First-principles data

r2SCAN gives Mn5Fe2H12 (R3) a formation energy of -0.04 eV/atom.

r2SCAN predicts that K3NaGa4O8 (Pca21) has a formation energy of -2.03 eV/atom.

r2SCAN+rVV10 gives CuAuAl$_2$Te$_4$ (I$\bar{4}$2m) a formation energy of -0.34 eV/atom.

r2SCAN+rVV10 gives chalcopyrite TlAgTe$_2$ a formation energy of -0.12 eV/atom. Measurements on TlAgTe2 (phase not stated) find a formation enthalpy of -71.5 kJ/mol (298 K, EMF).

r2SCAN predicts that Ga$_4$V$_2$O$_{11}$ (P2$_1$/c) has a formation energy of -2.17 eV/atom.

r2SCAN gives Lu2O3 (Ia-3) (no spin) a formation energy of -3.86 eV/atom. As measured, Lu2O3 (Ia-3) has a formation enthalpy of -1878.2 kJ/mol (298.15 K).

HSE06 predicts that RbZnAuTe2 (Cmme) has a formation energy of -0.67 eV/atom.

r2SCAN+rVV10 predicts that Hf$_3$O$_2$S$_4$ (C2/m) has a formation energy of -2.43 eV/atom.

r2SCAN predicts that zinc-blende BePo (F$\bar{4}$3m) has a formation energy of -0.13 eV/atom.

HSE06 gives MgSnSb$_2$ (I$\bar{4}$2d) a formation energy of -0.21 eV/atom.

r2SCAN gives Sc$_2$TcCu (Fm$\bar{3}$m) a formation energy of -0.24 eV/atom.

r2SCAN gives Pb$_5$MnTi$_4$O$_{15}$ (P4) a formation energy of -2.36 eV/atom.

PBEsol predicts that LiYSi (P6$_3$/mmc) has a formation energy of -0.57 eV/atom.

r2SCAN gives Na$_2$AlTaO$_5$ (Cc) a formation energy of -2.84 eV/atom.

r2SCAN+rVV10 gives Ta(BO$_3$)(TeO$_3$) (P31c) a formation energy of -2.30 eV/atom.

r2SCAN predicts that TiMnFeSi (F$\bar{4}$3m) has a formation energy of -0.41 eV/atom.

HSE06 gives ZrTiRu4Ge2 (P4/mmm) a formation energy of -0.92 eV/atom.

r2SCANh predicts that NaBi2CuTe4 (R3m) has a formation energy of -0.40 eV/atom.

HSE06 predicts that AlTi$_2$AsO$_8$ (C222) has a formation energy of -2.59 eV/atom.

r2SCAN+U predicts that K$_5$Cu$_3$O$_4$ (P$\bar{1}$) has a formation energy of -1.17 eV/atom.

r2SCAN predicts that MgNb2O6 (R3) has a formation energy of -2.93 eV/atom. As measured, MgNb2O6 (Pbcn) has a formation enthalpy of -2576 kJ/mol (powder, DSC heat of reaction of MgO with Nb2O5).

r2SCAN gives MgAgB (P$\bar{3}$m1) a formation energy of -0.11 eV/atom.

r2SCAN+rVV10 predicts that InGaSe$_3$ (Cmc2$_1$) has a formation energy of -0.65 eV/atom.

r2SCAN predicts that Sc$_4$NbN$_5$ (I4/m) has a formation energy of -2.02 eV/atom.